Relaxed structures from a DFT study of interstitial Mg in CdTe (F-43m)

They can include metastable forms and reference structures, such as a clean host or a free molecule. Learned potentials proposed many of the starting structures, and made any amorphous part.

A periodic cell (Cd27MgTe27, charge +2), relaxed in r2SCAN+rVV10:
55
Lattice="9.7754 0 -9.7754 0 9.7754 -9.7754 9.7754 9.7754 0" pbc="T T T"
Te 11.441 11.41 -17.9
Te 14.648 14.638 -17.914
Te 17.901 17.881 -17.913
Cd 9.782 6.533 -16.257
Cd 13.026 9.75 -16.257
Cd 16.288 13.037 -16.293
Te 14.654 11.404 -14.678
Te 17.915 14.647 -14.676
Te 14.642 17.918 -14.663
Te 11.403 8.134 -14.646
Te 8.146 11.4 -14.604
Te 11.364 14.673 -14.644
Cd 9.782 3.297 -13.032
Cd 6.626 6.532 -13.034
Cd 13.025 6.515 -13.027
Cd 9.8 9.753 -13.018
Cd 16.237 9.77 -13.038
Cd 13.001 12.922 -13.031
Mg 13.011 16.324 -13.012
Te 17.895 11.407 -11.45
Te 11.4 4.884 -11.405
Te 14.652 8.126 -11.411
Te 8.148 8.159 -11.381
Te 4.924 11.426 -11.369
Te 11.38 11.385 -11.375
Te 8.132 14.661 -11.357
Te 14.64 14.661 -11.401
Te 11.407 17.95 -11.372
Cd 13.029 3.283 -9.799
Cd 9.796 6.523 -9.801
Cd 16.238 6.512 -9.769
Cd 13.037 9.743 -9.804
Cd 6.543 9.802 -9.751
Cd 9.78 13.047 -9.756
Cd 6.594 3.178 -9.681
Cd 9.638 0.148 -9.638
Cd 3.265 6.544 -9.62
Te 11.369 8.167 -8.162
Te 14.603 11.402 -8.151
Te 8.133 4.936 -8.146
Te 4.922 8.178 -8.114
Te 8.148 11.425 -8.135
Te 11.385 14.659 -8.118
Cd 6.616 0.13 -6.619
Cd 9.663 3.18 -6.601
Cd 13.001 6.527 -6.631
Cd 3.251 3.291 -6.486
Cd 6.497 6.528 -6.467
Cd 9.766 9.804 -6.522
Te 4.88 4.887 -4.873
Te 8.128 8.184 -4.896
Te 11.378 11.421 -4.896
Cd 3.271 0.159 -3.245
Cd 6.511 3.31 -3.241
Cd 9.63 6.581 -3.202

A periodic cell (Cd27MgTe27), relaxed in r2SCAN+rVV10:
55
Lattice="9.7754 0 -9.7754 0 9.7754 -9.7754 9.7754 9.7754 0" pbc="T T T"
Te 11.415 11.441 -17.912
Te 14.711 14.671 -17.939
Te 17.931 17.952 -17.927
Cd 13.013 9.814 -16.265
Cd 9.781 13.04 -16.267
Te 8.119 11.422 -14.655
Te 17.944 14.662 -14.712
Te 14.652 17.927 -14.667
Te 11.384 8.181 -14.64
Te 14.659 11.45 -14.64
Mg 14.629 14.578 -14.634
Te 11.388 14.663 -14.6
Cd 9.792 3.287 -13.04
Cd 6.562 6.549 -12.993
Cd 13.012 6.569 -13.007
Cd 9.705 9.776 -13.049
Cd 16.283 9.803 -12.995
Cd 12.882 12.93 -12.868
Te 11.389 4.916 -11.389
Te 8.128 8.138 -11.363
Te 14.638 8.18 -11.379
Te 4.877 11.426 -11.413
Te 17.919 11.445 -11.408
Te 8.13 14.68 -11.411
Te 14.598 14.661 -11.372
Te 11.391 17.963 -11.384
Te 11.304 11.319 -11.309
Cd 9.768 0.067 -9.762
Cd 13.038 3.292 -9.781
Cd 16.317 6.574 -9.801
Cd 6.43 9.774 -9.785
Cd 16.269 13.037 -9.772
Cd 9.753 13.121 -9.75
Cd 9.736 6.478 -9.744
Cd 3.22 6.569 -9.742
Cd 13.045 9.78 -9.703
Te 8.197 11.313 -8.205
Te 8.12 4.871 -8.118
Te 11.348 8.143 -8.141
Te 4.865 8.162 -8.11
Te 14.654 11.418 -8.119
Te 11.411 14.674 -8.124
Cd 12.981 6.563 -6.576
Cd 6.649 12.954 -6.645
Cd 6.518 0.015 -6.517
Cd 3.271 3.291 -6.495
Cd 6.511 6.533 -6.504
Cd 0.03 6.567 -6.536
Cd 9.781 9.78 -6.43
Te 4.865 4.929 -4.862
Te 8.117 8.159 -4.861
Te 11.417 11.424 -4.88
Cd 3.253 0.018 -3.253
Cd 6.5 3.294 -3.263
Cd 9.758 6.571 -3.219

A periodic cell (Cd27MgTe27, atomic moments summing to 1 μB), relaxed in r2SCAN+rVV10 with forces of up to 0.10 eV/Å left:
55
Lattice="9.7754 0 -9.7754 0 9.7754 -9.7754 9.7754 9.7754 0" pbc="T T T"
Cd 13.058 13.051 -19.531
Te 11.411 11.423 -17.918
Te 14.694 14.667 -17.855
Te 17.935 17.94 -17.931
Cd 13.023 9.787 -16.303
Cd 9.798 13.049 -16.271
Te 11.412 8.133 -14.674
Te 8.152 11.409 -14.662
Te 14.665 11.441 -14.662
Mg 14.647 14.603 -14.675
Te 17.901 14.65 -14.709
Te 14.645 17.982 -14.682
Te 11.471 14.667 -14.634
Cd 9.752 9.744 -13.078
Cd 9.774 3.274 -13.046
Cd 6.545 6.595 -13.01
Cd 16.315 9.793 -13.011
Cd 9.784 16.305 -13.005
Cd 12.895 12.871 -12.892
Te 11.421 4.874 -11.408
Te 8.16 8.124 -11.39
Te 14.681 8.133 -11.409
Te 4.89 11.408 -11.399
Te 17.926 11.433 -11.401
Te 8.141 14.661 -11.413
Te 14.618 14.652 -11.429
Te 11.4 17.941 -11.391
Te 11.313 11.291 -11.32
Cd 9.779 0.043 -9.774
Cd 6.505 3.275 -9.779
Cd 9.767 6.452 -9.783
Cd 6.472 9.745 -9.798
Cd 13.092 9.764 -9.767
Cd 9.775 13.082 -9.776
Cd 6.545 16.303 -9.771
Cd 13.005 16.305 -9.765
Te 11.337 8.184 -8.214
Te 8.23 11.291 -8.238
Te 8.142 4.874 -8.129
Te 4.879 8.133 -8.137
Te 14.663 11.419 -8.146
Te 11.416 14.657 -8.137
Cd 6.658 12.872 -6.655
Cd 12.946 6.655 -6.606
Cd 6.543 0.036 -6.548
Cd 3.27 3.274 -6.507
Cd 6.517 6.525 -6.508
Cd 9.784 9.765 -6.46
Cd 9.785 16.303 -6.549
Te 4.894 4.885 -4.881
Te 8.144 8.133 -4.869
Te 11.407 11.419 -4.889
Cd 6.519 3.262 -3.256
Cd 3.265 6.524 -3.258
Cd 3.229 0.035 -3.235

A periodic cell (Cd27MgTe27, charge +1, atomic moments summing to 0.5 μB), relaxed in r2SCAN+rVV10:
55
Lattice="9.7754 0 -9.7754 0 9.7754 -9.7754 9.7754 9.7754 0" pbc="T T T"
Te 11.404 11.439 -17.916
Te 14.693 14.669 -17.899
Te 17.926 17.954 -17.921
Cd 9.794 6.57 -16.313
Cd 13.005 9.816 -16.282
Cd 9.774 13.041 -16.276
Te 8.12 11.425 -14.652
Te 17.904 14.665 -14.693
Te 14.651 17.905 -14.66
Te 11.391 8.172 -14.648
Te 14.654 11.47 -14.641
Mg 14.63 14.584 -14.639
Te 11.426 14.661 -14.615
Cd 9.715 9.774 -13.062
Cd 9.783 3.279 -13.027
Cd 6.581 6.59 -12.965
Cd 13.02 6.561 -13.016
Cd 16.296 9.807 -12.99
Cd 12.87 12.913 -12.857
Te 11.399 4.907 -11.399
Te 14.648 8.17 -11.387
Te 4.878 11.426 -11.409
Te 17.92 11.44 -11.398
Te 8.132 14.677 -11.404
Te 14.614 14.659 -11.413
Te 11.394 17.954 -11.387
Te 8.15 8.158 -11.346
Te 11.303 11.308 -11.307
Cd 9.773 0.055 -9.766
Cd 6.505 3.263 -9.764
Cd 13.029 3.284 -9.776
Cd 9.743 6.461 -9.754
Cd 16.319 6.575 -9.788
Cd 6.431 9.776 -9.778
Cd 9.757 13.11 -9.753
Cd 3.219 6.565 -9.746
Cd 13.061 9.776 -9.716
Te 11.334 8.16 -8.166
Te 8.198 11.313 -8.205
Te 8.116 4.881 -8.113
Te 4.862 8.158 -8.113
Te 14.651 11.422 -8.12
Te 11.405 14.672 -8.127
Cd 12.956 6.604 -6.594
Cd 6.654 12.938 -6.647
Cd 6.524 0.024 -6.522
Cd 3.266 3.296 -6.493
Cd 6.502 6.541 -6.493
Cd 9.779 9.78 -6.434
Te 4.868 4.92 -4.865
Te 8.121 8.157 -4.859
Te 11.411 11.425 -4.88
Cd 6.499 3.298 -3.258
Cd 3.241 0.028 -3.24
Cd 9.759 6.567 -3.216

A periodic cell (Cd27MgTe27, charge +2), relaxed in r2SCAN+rVV10 with forces of up to 0.17 eV/Å left:
55
Lattice="9.7754 0 -9.7754 0 9.7754 -9.7754 9.7754 9.7754 0" pbc="T T T"
Cd 9.797 9.824 -19.393
Te 14.663 14.692 -17.952
Te 11.458 11.465 -17.907
Te 17.916 17.924 -17.918
Cd 9.784 6.566 -16.279
Cd 6.548 9.808 -16.281
Cd 13.026 9.809 -16.264
Cd 9.796 13.039 -16.259
Cd 16.277 13.074 -16.34
Te 11.412 8.162 -14.672
Te 8.162 11.412 -14.666
Te 14.669 11.448 -14.693
Te 11.442 14.67 -14.682
Te 17.878 14.701 -14.718
Te 14.667 17.914 -14.722
Cd 9.773 3.417 -13.107
Cd 6.515 6.565 -13.06
Cd 3.39 9.828 -13.104
Cd 13.03 6.568 -13.045
Cd 9.78 9.785 -13.047
Cd 16.158 9.83 -13.007
Cd 6.56 13.042 -13.042
Cd 13.026 13.032 -13.037
Cd 9.811 16.178 -13.011
Te 11.424 4.895 -11.44
Te 14.652 8.144 -11.387
Te 8.138 8.151 -11.441
Te 4.886 11.446 -11.427
Te 11.405 11.402 -11.43
Te 17.948 11.439 -11.405
Te 8.14 14.662 -11.386
Te 14.662 14.677 -11.441
Te 11.432 17.959 -11.406
Cd 9.769 6.531 -9.853
Cd 13.053 3.314 -9.799
Cd 16.303 6.546 -9.779
Cd 6.511 9.789 -9.849
Cd 13.008 9.799 -9.797
Cd 9.785 13.013 -9.81
Cd 3.36 6.447 -9.664
Cd 6.418 3.412 -9.645
Te 11.399 8.115 -8.205
Te 8.092 11.426 -8.206
Te 14.659 11.384 -8.151
Te 11.362 14.664 -8.155
Te 8.205 4.914 -8.127
Te 4.9 8.205 -8.14
Cd 9.713 9.745 -6.706
Cd 3.359 3.385 -6.604
Cd 6.457 6.48 -6.583
Cd 13.03 6.535 -6.558
Te 4.906 4.903 -4.856
Te 11.356 11.383 -4.949
Te 8.158 8.164 -4.842
Mg 9.803 9.82 -3.199

A periodic cell (Cd64MgTe64, charge +2), relaxed in r2SCAN+rVV10:
129
Lattice="-13.0339 0 13.0339 0 13.0339 13.0339 -13.0339 13.0339 0" pbc="T T T"
Cd -3.269 3.269 0.006
Cd -0.121 0.132 0.122
Cd -6.42 6.422 0.101
Cd -9.771 9.788 0.168
Cd -3.266 0.012 3.265
Cd -6.515 3.268 3.26
Cd -0.011 3.267 3.262
Cd -9.769 6.524 3.296
Cd -3.262 6.517 3.259
Cd -13.035 9.785 3.297
Cd -6.512 9.775 3.297
Cd -9.776 13.037 3.295
Te -4.89 4.895 4.893
Te -8.146 8.153 4.903
Te -11.401 11.406 4.902
Te -14.666 14.668 4.893
Cd -6.408 0.124 6.404
Cd -0.108 6.424 6.417
Cd -9.773 3.301 6.52
Cd -3.257 3.268 6.517
Cd -13.028 6.529 6.524
Cd -6.513 6.525 6.523
Cd -16.264 9.781 6.519
Cd -9.774 9.78 6.535
Cd -3.288 9.781 6.525
Cd -13.036 13.037 6.517
Cd -6.524 13.032 6.525
Cd -9.784 16.265 6.518
Te -14.653 11.404 8.148
Te -8.146 4.904 8.15
Te -11.402 8.149 8.15
Te -4.894 8.155 8.156
Te -8.146 11.409 8.152
Te -17.914 14.674 8.175
Te -11.404 14.654 8.15
Te -14.667 17.924 8.177
Cd -9.766 0.176 9.778
Cd -13.035 3.299 9.778
Cd -6.511 3.302 9.774
Cd -16.264 6.522 9.776
Cd -9.773 6.534 9.778
Cd -3.282 6.53 9.781
Cd -19.399 9.782 9.77
Cd -13.024 9.776 9.774
Cd -6.531 9.778 9.78
Cd -0.165 9.806 9.802
Cd -16.259 13.034 9.774
Cd -9.779 13.022 9.778
Cd -3.3 13.044 9.78
Cd -13.034 16.263 9.774
Cd -6.528 16.269 9.778
Cd -9.79 19.404 9.774
Te -11.401 4.902 11.403
Te -14.654 8.149 11.401
Te -8.148 8.15 11.409
Te -17.895 11.43 11.428
Te -11.411 11.405 11.404
Te -4.9 11.407 11.405
Te -21.143 14.699 11.435
Te -14.664 14.666 11.417
Te -8.151 14.654 11.403
Te -17.918 17.932 11.417
Te -11.433 17.899 11.434
Te -14.689 21.167 11.444
Cd -9.775 3.296 13.034
Cd -13.035 6.519 13.032
Cd -6.523 6.528 13.031
Cd -16.261 9.773 13.032
Cd -9.78 9.78 13.021
Cd -3.298 9.787 13.044
Cd -13.03 13.031 13.028
Cd -6.519 13.038 13.036
Cd -16.287 16.302 13.035
Cd -9.774 16.263 13.034
Cd -19.522 13.057 13.055
Cd -13.044 19.544 13.058
Te -14.666 4.895 14.661
Te -17.919 8.175 14.667
Te -11.405 8.151 14.651
Te -21.145 11.439 14.696
Te -14.666 11.419 14.661
Te -8.152 11.405 14.652
Te -24.409 14.68 14.677
Te -17.907 14.679 14.674
Te -11.418 14.666 14.662
Te -4.894 14.669 14.665
Te -21.169 17.927 14.667
Te -14.667 17.922 14.673
Te -8.175 17.923 14.668
Te -17.928 21.176 14.671
Te -11.426 21.165 14.698
Te -14.672 24.421 14.676
Cd -9.784 6.52 16.261
Cd -13.038 9.774 16.256
Cd -6.529 9.781 16.267
Cd -16.29 13.038 16.295
Cd -9.776 13.035 16.258
Cd -19.55 16.296 16.294
Cd -13.033 16.297 16.294
Cd -16.294 19.554 16.293
Te -14.673 8.178 17.917
Te -17.92 11.42 17.926
Te -11.437 11.434 17.892
Te -21.169 14.67 17.926
Te -14.669 14.676 17.917
Te -8.18 14.677 17.913
Te -24.418 17.923 17.92
Te -17.916 17.92 17.916
Te -11.416 17.93 17.924
Te -21.166 21.159 17.901
Te -14.665 21.172 17.924
Te -17.922 24.415 17.919
Cd -9.788 9.781 19.396
Cd -13.048 13.059 19.536
Cd -19.541 19.537 19.534
Cd -16.294 16.296 19.551
Te -14.691 11.445 21.161
Te -17.929 14.673 21.171
Te -11.429 14.699 21.157
Te -21.166 17.905 21.158
Te -14.664 17.927 21.167
Te -24.448 21.203 21.196
Te -17.9 21.157 21.154
Te -21.191 24.44 21.183
Mg -22.817 22.828 22.816
Te -14.677 14.681 24.413
Te -17.923 17.924 24.41
Te -21.193 21.194 24.433
Te -24.427 24.456 24.446

A periodic cell (Cd27MgTe27, charge +2), relaxed in r2SCAN+rVV10:
55
Lattice="9.7754 0 -9.7754 0 9.7754 -9.7754 9.7754 9.7754 0" pbc="T T T"
Te 11.4 11.389 -17.931
Te 14.66 14.649 -17.857
Te 17.924 17.914 -17.928
Cd 9.778 6.543 -16.313
Cd 13.015 9.78 -16.311
Cd 9.78 13.011 -16.316
Te 11.414 8.128 -14.668
Te 8.133 11.409 -14.671
Te 14.66 11.466 -14.662
Te 11.475 14.651 -14.669
Mg 14.657 14.675 -14.652
Te 17.85 14.657 -14.659
Te 14.659 17.843 -14.669
Cd 9.78 9.784 -13.11
Cd 9.771 3.239 -13.01
Cd 16.313 9.778 -13.014
Cd 6.659 6.673 -12.898
Cd 12.899 12.906 -12.89
Te 14.668 14.658 -11.476
Te 11.414 4.873 -11.417
Te 14.667 8.128 -11.416
Te 4.883 11.407 -11.421
Te 17.926 11.389 -11.4
Te 8.139 14.66 -11.418
Te 11.403 17.915 -11.403
Te 8.233 8.223 -11.316
Te 11.335 11.323 -11.334
Cd 6.542 3.239 -9.777
Cd 9.777 6.436 -9.774
Cd 3.239 6.544 -9.771
Cd 6.442 9.785 -9.77
Cd 13.111 9.781 -9.776
Cd 9.776 13.104 -9.773
Cd 9.777 19.546 -9.777
Te 11.323 8.215 -8.23
Te 8.211 11.328 -8.213
Te 8.135 4.874 -8.135
Te 4.883 8.13 -8.135
Te 14.668 11.411 -8.135
Te 11.414 14.661 -8.136
Cd 12.899 6.654 -6.663
Cd 6.652 12.906 -6.646
Cd 6.542 0.002 -6.543
Cd 3.267 3.273 -6.508
Cd 6.51 6.514 -6.508
Cd 9.775 9.782 -6.444
Te 4.887 4.884 -4.889
Te 8.137 8.129 -4.885
Te 11.414 11.411 -4.884
Cd 6.512 3.275 -3.267
Cd 3.267 6.514 -3.265
Cd 3.234 0.003 -3.237
Cd 9.777 6.543 -3.24
Cd 3.238 3.236 -0.001
Cd 6.54 6.539 -0.005

A periodic cell (Cd27MgTe27, charge +2), relaxed in r2SCAN+rVV10:
55
Lattice="9.7754 0 -9.7754 0 9.7754 -9.7754 9.7754 9.7754 0" pbc="T T T"
Te 11.363 11.418 -17.924
Te 14.76 14.644 -17.928
Te 17.87 17.854 -17.938
Cd 13.048 16.303 -16.275
Cd 9.878 6.704 -16.147
Cd 16.195 12.865 -16.147
Te 8.108 11.421 -14.666
Te 11.379 14.667 -14.681
Te 17.908 14.666 -14.741
Te 14.645 17.915 -14.652
Te 11.462 8.239 -14.577
Te 14.566 11.328 -14.606
Cd 9.665 9.784 -13.022
Cd 13.009 13.103 -13.038
Cd 16.247 16.295 -13.027
Te 14.513 8.253 -11.538
Te 11.427 11.341 -11.475
Te 11.384 4.85 -11.384
Te 8.125 8.1 -11.396
Te 4.862 11.365 -11.391
Te 17.891 11.422 -11.398
Te 14.632 14.659 -11.389
Te 11.369 17.919 -11.405
Te 8.092 14.672 -11.32
Cd 16.072 6.711 -9.958
Cd 9.848 12.893 -9.894
Cd 6.484 3.275 -9.76
Cd 9.749 6.488 -9.766
Cd 6.477 9.729 -9.785
Cd 19.544 9.799 -9.803
Cd 3.259 13.007 -9.779
Cd 12.979 16.302 -9.787
Cd 12.986 9.794 -9.708
Te 11.392 8.092 -8.152
Te 8.12 11.417 -8.153
Mg 8.063 14.78 -8.19
Te 8.114 4.875 -8.144
Te 4.856 8.099 -8.147
Te 14.626 11.415 -8.139
Te 11.259 14.664 -8.139
Cd 3.241 9.785 -6.603
Cd 9.739 3.282 -6.513
Cd 6.487 6.492 -6.516
Cd 9.775 9.728 -6.521
Cd 16.234 9.801 -6.487
Cd 12.969 13.02 -6.5
Te 4.854 4.853 -4.898
Te 8.12 8.107 -4.902
Te 11.357 11.373 -4.895
Cd 3.211 6.428 -3.272
Cd 9.772 6.532 -3.258
Cd 6.578 9.792 -3.28
Cd 13 9.78 -3.263
Cd 9.773 13.023 -3.263
Cd 6.454 3.237 -3.236

A periodic cell (Cd27MgTe27, charge +2), relaxed in HSE06:
55
Lattice="9.7754 0 -9.7754 0 9.7754 -9.7754 9.7754 9.7754 0" pbc="T T T"
Te 11.427 11.408 -17.903
Te 14.657 14.641 -17.922
Te 17.902 17.892 -17.911
Cd 9.782 6.533 -16.261
Cd 13.022 9.756 -16.26
Cd 16.289 13.036 -16.293
Te 14.66 11.396 -14.677
Te 17.921 14.645 -14.678
Te 11.402 8.133 -14.649
Te 8.144 11.406 -14.615
Te 11.382 14.694 -14.624
Te 14.627 17.906 -14.644
Cd 9.782 3.291 -13.03
Cd 6.645 6.533 -13.033
Cd 13.027 6.513 -13.029
Cd 9.795 9.758 -13.024
Cd 16.246 9.769 -13.031
Cd 13.005 12.907 -13.031
Mg 13.013 16.319 -13.015
Te 11.399 4.882 -11.406
Te 14.651 8.129 -11.409
Te 8.152 8.164 -11.377
Te 4.92 11.429 -11.37
Te 11.374 11.386 -11.373
Te 17.896 11.409 -11.437
Te 8.128 14.652 -11.362
Te 14.628 14.68 -11.414
Te 11.425 17.93 -11.393
Cd 13.024 3.282 -9.793
Cd 9.79 6.519 -9.795
Cd 16.249 6.521 -9.773
Cd 13.034 9.751 -9.797
Cd 9.776 13.046 -9.753
Cd 9.65 0.131 -9.655
Cd 6.585 3.192 -9.686
Cd 6.538 9.803 -9.749
Cd 3.26 6.542 -9.606
Te 11.365 8.169 -8.162
Te 8.132 4.924 -8.14
Te 4.919 8.175 -8.112
Te 8.148 11.421 -8.135
Te 14.614 11.405 -8.148
Te 11.384 14.654 -8.116
Cd 6.605 0.122 -6.605
Cd 9.68 3.196 -6.586
Cd 13.005 6.527 -6.647
Cd 3.254 3.292 -6.486
Cd 6.496 6.525 -6.473
Cd 9.764 9.805 -6.52
Te 4.883 4.886 -4.875
Te 8.122 8.181 -4.902
Te 11.378 11.426 -4.9
Cd 3.265 0.175 -3.247
Cd 6.507 3.305 -3.245
Cd 9.612 6.574 -3.209

A periodic cell (Cd27MgTe27, charge +1, net moment 1 μB), relaxed in HSE06:
55
Lattice="9.7754 0 -9.7754 0 9.7754 -9.7754 9.7754 9.7754 0" pbc="T T T"
Te 11.403 11.438 -17.911
Te 14.69 14.669 -17.9
Te 17.923 17.95 -17.918
Cd 9.791 6.563 -16.305
Cd 13.01 9.815 -16.281
Te 11.396 8.169 -14.652
Te 8.123 11.426 -14.652
Te 17.906 14.664 -14.691
Te 14.649 17.921 -14.66
Te 14.653 11.466 -14.642
Mg 14.629 14.584 -14.638
Te 11.422 14.661 -14.616
Cd 9.721 9.772 -13.065
Cd 9.781 3.281 -13.03
Cd 6.582 6.6 -12.961
Cd 13.021 6.557 -13.018
Cd 16.293 9.808 -12.998
Cd 12.865 12.909 -12.853
Te 11.4 4.902 -11.4
Te 14.653 8.166 -11.393
Te 4.877 11.427 -11.406
Te 17.917 11.439 -11.398
Te 8.13 14.677 -11.404
Te 14.614 14.657 -11.407
Te 11.396 17.95 -11.39
Te 8.155 8.163 -11.348
Te 11.298 11.306 -11.303
Cd 9.772 0.05 -9.765
Cd 6.503 3.269 -9.761
Cd 13.031 3.285 -9.773
Cd 9.747 6.465 -9.757
Cd 16.313 6.567 -9.784
Cd 6.434 9.776 -9.779
Cd 9.756 13.108 -9.753
Cd 3.225 6.559 -9.746
Cd 13.065 9.775 -9.722
Te 11.333 8.169 -8.169
Te 8.203 11.312 -8.209
Te 8.117 4.884 -8.114
Te 4.862 8.156 -8.113
Te 14.651 11.423 -8.122
Te 11.405 14.673 -8.126
Cd 12.951 6.615 -6.595
Cd 6.657 12.934 -6.649
Cd 6.519 0.03 -6.516
Cd 3.264 3.294 -6.493
Cd 9.771 3.272 -6.497
Cd 6.502 6.541 -6.494
Cd 9.778 9.781 -6.436
Te 4.87 4.918 -4.866
Te 8.121 8.155 -4.859
Te 11.408 11.425 -4.879
Cd 6.499 3.296 -3.256
Cd 3.244 0.033 -3.243
Cd 9.759 6.56 -3.221

A periodic cell (Cd27MgTe27, charge +1, net moment 1 μB), relaxed in HSE06:
55
Lattice="9.7754 0 -9.7754 0 9.7754 -9.7754 9.7754 9.7754 0" pbc="T T T"
Te 11.408 11.416 -17.913
Te 14.658 14.649 -17.927
Te 17.907 17.923 -17.909
Cd 9.762 6.548 -16.281
Cd 13.003 9.778 -16.277
Cd 16.281 13.044 -16.286
Te 11.395 8.141 -14.652
Te 14.661 11.387 -14.672
Te 17.922 14.651 -14.672
Te 14.664 17.921 -14.675
Te 8.138 11.418 -14.636
Te 11.376 14.661 -14.649
Cd 9.773 3.278 -13.023
Cd 6.612 6.534 -13.033
Cd 13.028 6.529 -13.026
Cd 9.774 9.78 -13.04
Cd 16.27 9.787 -13.004
Cd 13.018 12.924 -13.023
Mg 13.021 16.315 -13.02
Te 11.399 4.889 -11.406
Te 14.652 8.141 -11.398
Te 8.148 8.165 -11.384
Te 4.897 11.416 -11.385
Te 11.377 11.385 -11.376
Te 17.906 11.421 -11.413
Te 8.123 14.659 -11.368
Te 14.653 14.655 -11.393
Te 11.384 17.934 -11.371
Cd 13.018 3.274 -9.782
Cd 9.783 6.522 -9.787
Cd 16.275 6.547 -9.755
Cd 6.523 9.802 -9.757
Cd 13.046 9.779 -9.771
Cd 9.777 13.054 -9.756
Cd 9.694 0.066 -9.708
Cd 6.564 3.209 -9.705
Cd 3.254 6.542 -9.652
Te 11.375 8.167 -8.155
Te 8.134 4.928 -8.138
Te 4.901 8.172 -8.118
Te 8.144 11.418 -8.135
Te 14.634 11.419 -8.137
Te 11.389 14.662 -8.116
Cd 6.563 0.067 -6.567
Cd 9.7 3.21 -6.572
Cd 13.02 6.533 -6.617
Cd 3.257 3.281 -6.493
Cd 6.498 6.528 -6.483
Cd 9.768 9.803 -6.508
Te 4.88 4.891 -4.871
Te 8.122 8.176 -4.889
Te 11.392 11.414 -4.883
Cd 3.26 0.092 -3.245
Cd 6.51 3.287 -3.248
Cd 9.648 6.554 -3.224

A periodic cell (Cd27MgTe27), relaxed in HSE06:
55
Lattice="9.7754 0 -9.7754 0 9.7754 -9.7754 9.7754 9.7754 0" pbc="T T T"
Te 14.714 14.669 -17.958
Te 11.412 11.442 -17.907
Te 17.928 17.954 -17.923
Cd 13.02 9.812 -16.266
Cd 9.773 13.049 -16.262
Te 17.967 14.659 -14.717
Te 14.649 17.965 -14.664
Te 11.389 8.18 -14.643
Te 8.125 11.423 -14.649
Te 14.656 11.435 -14.639
Mg 14.63 14.577 -14.637
Te 11.373 14.661 -14.593
Cd 9.791 3.287 -13.041
Cd 6.543 6.541 -13.007
Cd 13.014 6.565 -13.01
Cd 9.708 9.771 -13.047
Cd 16.282 9.802 -13.004
Cd 12.883 12.93 -12.867
Te 11.392 4.912 -11.39
Te 8.118 8.129 -11.378
Te 14.642 8.178 -11.385
Te 4.882 11.426 -11.407
Te 17.915 11.444 -11.405
Te 8.131 14.674 -11.407
Te 14.589 14.656 -11.351
Te 11.392 17.959 -11.387
Te 11.304 11.318 -11.31
Cd 9.77 0.064 -9.763
Cd 13.041 3.291 -9.781
Cd 9.74 6.489 -9.752
Cd 6.443 9.773 -9.787
Cd 16.267 13.045 -9.763
Cd 3.221 6.563 -9.733
Cd 13.045 9.776 -9.708
Cd 9.753 13.111 -9.75
Te 8.193 11.319 -8.201
Te 8.123 4.882 -8.12
Te 11.357 8.137 -8.135
Te 4.869 8.164 -8.113
Te 14.648 11.421 -8.124
Te 11.409 14.669 -8.125
Cd 12.994 6.562 -6.561
Cd 6.643 12.958 -6.637
Cd 6.516 0.032 -6.514
Cd 3.267 3.291 -6.494
Cd 6.509 6.539 -6.502
Cd 0.034 6.564 -6.534
Cd 9.782 9.78 -6.442
Te 4.867 4.925 -4.864
Te 8.12 8.16 -4.864
Te 11.411 11.424 -4.883
Cd 3.252 0.036 -3.251
Cd 6.5 3.292 -3.259
Cd 9.749 6.564 -3.22
Cd 6.54 6.569 -0.028

A periodic cell (Cd27MgTe27, charge +2), relaxed in DD-RSH-CAM with forces of up to 0.12 eV/Å left:
55
Lattice="9.7754 0 -9.7754 0 9.7754 -9.7754 9.7754 9.7754 0" pbc="T T T"
Te 11.426 11.409 -17.903
Te 14.658 14.639 -17.922
Te 17.902 17.893 -17.911
Cd 9.781 6.533 -16.262
Cd 13.022 9.755 -16.26
Te 14.662 11.396 -14.679
Te 17.922 14.643 -14.68
Te 11.402 8.133 -14.649
Te 8.144 11.406 -14.616
Te 11.386 14.701 -14.618
Te 14.621 17.902 -14.638
Cd 9.781 3.29 -13.029
Cd 6.651 6.532 -13.033
Cd 13.027 6.512 -13.029
Cd 9.794 9.758 -13.024
Cd 16.247 9.769 -13.031
Cd 13.005 12.902 -13.031
Mg 13.012 16.319 -13.016
Te 11.399 4.882 -11.405
Te 14.651 8.129 -11.409
Te 8.152 8.166 -11.375
Te 4.923 11.43 -11.368
Te 11.373 11.385 -11.371
Te 17.896 11.409 -11.436
Te 8.127 14.651 -11.359
Te 14.622 14.687 -11.419
Te 11.431 17.926 -11.398
Cd 13.024 3.281 -9.793
Cd 9.79 6.518 -9.795
Cd 16.249 6.521 -9.772
Cd 13.035 9.751 -9.797
Cd 9.775 13.045 -9.752
Cd 9.658 0.122 -9.664
Cd 6.578 3.198 -9.693
Cd 6.54 9.803 -9.748
Cd 3.261 6.542 -9.6
Te 11.363 8.172 -8.163
Te 8.132 4.923 -8.14
Te 4.922 8.178 -8.111
Te 8.148 11.422 -8.135
Te 14.614 11.406 -8.148
Te 11.383 14.653 -8.114
Cd 13.004 6.527 -6.653
Cd 6.597 0.114 -6.597
Cd 9.686 3.202 -6.579
Cd 3.254 3.291 -6.487
Cd 6.496 6.524 -6.473
Cd 9.763 9.806 -6.521
Cd 6.514 13.035 -6.519
Te 4.883 4.886 -4.875
Te 8.122 8.184 -4.904
Te 11.376 11.427 -4.902
Cd 3.266 0.181 -3.246
Cd 6.507 3.304 -3.245
Cd 9.607 6.574 -3.209
